Computed values

phoenicochroite (Pb₂CrO₅), [100] axis strained by +1.6%, remaining dimensions unchanged | PBEsol (remark: without LO-TO splitting) | maximum zone-center phonon frequency (no LO-TO splitting): 887 cm⁻¹
TaSe2, sheet, -2% biaxial strain in its plane | PET-OMat-S (machine-learned potential) | strain energy per atom: 11.30 meV atom⁻¹ | mean in-plane 2D stress (positive = tensile): -2.550 N/m
Ti₃N₂O₃ (space group Cmcm), at the lattice parameters of Zr₃N₂O₃ | PBEsol | ⟨d_NN⟩: 1.912 Å | average Ti-site bond length (6 nearest neighbors): 2.141 Å
ordered Hg₀.₅Zn₀.₅Se₀.₂₅S₀.₂₅Te₀.₅ (space group P3m1), under uniaxial strain of +3% in the [0001] direction | PBEsol | cell volume per atom: 27.9 Å³/atom
Fe₂CaO₄ (space group Cmcm), under uniaxial strain of +2% in the [001] direction | rigid-ion Morse (force field) | cell volume per atom: 10.4 Å³/atom
PbTiO3 (space group I4/mcm) | HSE06 | calculated E_gap: 2.86 eV
Sc4In2GaAlN8 (space group Cm), +1.5% uniaxial strain along [010] | PBEsol | longest N–X distance (X = first-shell neighbor): 2.343 Å | avg. transverse strain ε_T: -0.322 %
GeSi5N8 (space group Pm), -2.4% biaxial strain in the (100) plane | PBEsol | lowest zone-center optical phonon frequency (negative if imaginary): 146.6 cm⁻¹ | average electronic part of the relative permittivity: 4.406 | orientationally averaged refractive index in the long-wavelength limit: 2.099
ordered Sn₀.₂₅Si₀.₇₅O₂ (space group C2), under uniaxial strain of -0.5% in the [001] direction | LDA | cell volume per atom: 14.3 Å³/atom
Al₃Cu₃AgPt₅ (space group P2/m), (100)-plane biaxial strain: -2% | MACE-MPA-0 (machine-learned potential) | strain energy per atom: 10.37 meV atom⁻¹ | mean biaxial stress (tension positive): -5.882 GPa
Al₃Hf₃C₅ (space group P6₃/mmc), (101̄0)-plane biaxial strain: +1% | PBE | cell volume per atom: 12.2 Å³/atom
ordered GaSe₀.₇₅S₀.₂₅, sheet, -1% equibiaxial in-plane strain | HSEsol | E_vac − E_CBM: 3.40 eV
AuCsF₂ (space group R3̄m) | revPBE | cell volume per atom: 21.3 Å³/atom
ZnSnSSe, sheet, uniaxial strain ε_yy = +1%, y in-plane and ⊥ shortest lattice vector | PBEsol (remark: doubtful) | E_vac − E_CBM: 4.74 eV
SnBaO₂Se (space group P4/mmm), at the lattice parameters of BaSnO₂S | PBEsol (remark: doubtful) | N(E) within ~0.2 eV of E_F: 0.097 states/eV per atom
GaP, under uniaxial strain of +1% in the [110] direction | LDA | lowest zone-center optical phonon frequency (negative if imaginary): 364.2 cm⁻¹
Sn₂PbBaSe₆ (space group P4/mmm) | LDA | N(E) within ~0.2 eV of E_F: 0.424 states/eV per atom
ordered ZnS₀.₆Se₀.₄ (space group R3m), +3% (101̄0) biaxial strain, out-of-plane dimension fixed | LDA | strain energy per atom: 18.47 meV atom⁻¹ | mean biaxial stress (tension positive): 4.876 GPa
YLaO₃ (space group P3̄m1) | PBE (remark: doubtful: it includes the strain energy of another functional's geometry) | E_f: -3.42 eV/atom
GeSb₂Se₂Te₂ (space group Imm2) | SevenNet-l3i5 (machine-learned potential) | E_f: -0.10 eV/atom
Si₅C (space group I4̄m2), [001] axis strained by +2%, remaining dimensions unchanged | LDA | N(E) within ~0.2 eV of E_F: 0.057 states/eV per atom
Ni₃Co₉V₂As₇ (space group P6̄) | PBE | magnetic moment: 0.45 μB per atom
HgGeI₄, sheet | HSE06 | calculated direct gap E_g,dir: 2.339 eV
zinc-blende CdTe (space group F-43m), +2.4% uniaxial strain along [110], other dimensions held | PBE | m_h* (harmonic average over directions): 0.200 m_e | strain energy per atom: 3.298 meV atom⁻¹ | uniaxial stress (+ tensile, − compressive): 1.321 GPa [observed: unstrained CdTe (F-43m): hole mass 0.72 mₑ (of the heavy hole)]
ordered Zr₀.₅Ti₀.₅O₂ (space group I4̄m2), [001] axis strained by +3%, remaining dimensions unchanged | GW (G0W0@PBEsol) | calculated E_gap: 3.83 eV [observed: unstrained Zr0.5Ti0.5O2 (alloy, Pbcn): band gap 3.65 eV (diffuse reflectance at room temperature)]
ordered In₀.₇₅Ga₀.₂₅Se₀.₇₅S₀.₂₅, sheet, +1.5% equibiaxial in-plane strain | HSE06 | valence band maximum below the vacuum level: 6.40 eV
InAlPSb (space group P3m1) | MACE-MPA-0 (machine-learned potential) (remark: without LO-TO splitting) | maximum zone-center phonon frequency (no LO-TO splitting): 398 cm⁻¹
PbSiAs₂ (space group R3m), (0001)-plane biaxial strain: -0.75% | PBE+D3(BJ) | cell volume per atom: 27.8 Å³/atom
WGeSiO₆ (space group P2), under uniaxial strain of +3% in the [001] direction | MACE-MPA-0 (machine-learned potential) | strain energy per atom: 1.756 meV atom⁻¹ | uniaxial stress (+ tensile, − compressive): 1.213 GPa
cubic perovskite ZrBaO₃ | GW (G0W0@PBEsol) | calculated E_gap: 4.68 eV [observed: band gap 4.97 eV (powder, 295 K, diffuse reflectance)]
MoPt2Si3 (space group Pmc21), +3% uniaxial strain along [100], other dimensions held | PET-OMat-S (machine-learned potential) | strain energy per atom: 11.39 meV atom⁻¹ | uniaxial stress (+ tensile, − compressive): 7.974 GPa
SnCuAg (space group I4/mmm), under uniaxial strain of +1% in the [110] direction | r2SCAN | N(E) within ~0.2 eV of E_F: 0.309 states/eV per atom | strain energy per atom: 0.531 meV atom⁻¹ | uniaxial stress (+ tensile, − compressive): 0.710 GPa